Computed values

r2SCAN+rVV10 run on Bi5Sb3 [#160], at 3 gigapascals finished: atomic volume = 31.7 A^3/atom
rigid-ion Morse (force field) run on AlZnScO4 [#160], (0001) biaxial strain, ε = +2% finished: lowest optical phonon frequency at Γ (imaginary shown as negative) = 135.0 cm⁻¹
revPBE run on Ni9Fe2Mn [#164], +1.5% axial strain in the [1-100] direction finished: DOS within ~0.4 eV of E_F = 0.780 states/eV per atom, spin polarization near E_F = -37.71 %, largest on-site spin moment = 3.199 μ_B
PET-OMAD-S (machine-learned potential) run on TaO2 [#225], at 6 gigapascals finished: atomic volume = 9.9 A^3/atom [measured: TaO2 (I41/a) at ambient pressure: volume 11.31 Å³/atom (diffraction)]
PET-MAD-S 1.6 (machine-learned potential) run on TaSi2CGe2 [P3m1] (remark: without LO-TO splitting) finished: ω_max(Γ) = 639 cm⁻¹
DFT (PBE) run on Zn2NiPd [#123] finished: DOS within ~0.2 eV of E_F = 0.423 states/eV per atom, Fermi-surface average of v_F = 5.739 10⁵ m/s, elastic stiffness coefficient c11 = 138.7 GPa, elastic stiffness coefficient c12 = 154.9 GPa, elastic stiffness coefficient c13 = 132.7 GPa, elastic stiffness coefficient c33 = 175.2 GPa
DFT (PBE) run on ordered Sn0.25Si0.75O2 [#81], in the unit cell of GeSi3O8 finished: calculated E_g = 3.98 eV
MACE-MPA-0 (machine-learned potential) run on BaLi9Co2 [P6/mmm] finished: elastic stiffness coefficient c44 = 8.16 GPa, Voigt-Reuss-Hill Poisson ratio ν_VRH = 0.258, aggregate compressional wave velocity V_P = 3.734 km s⁻¹, v_t (polycrystal) = 2.134 km s⁻¹, Debye temperature (elastic) = 262.9 K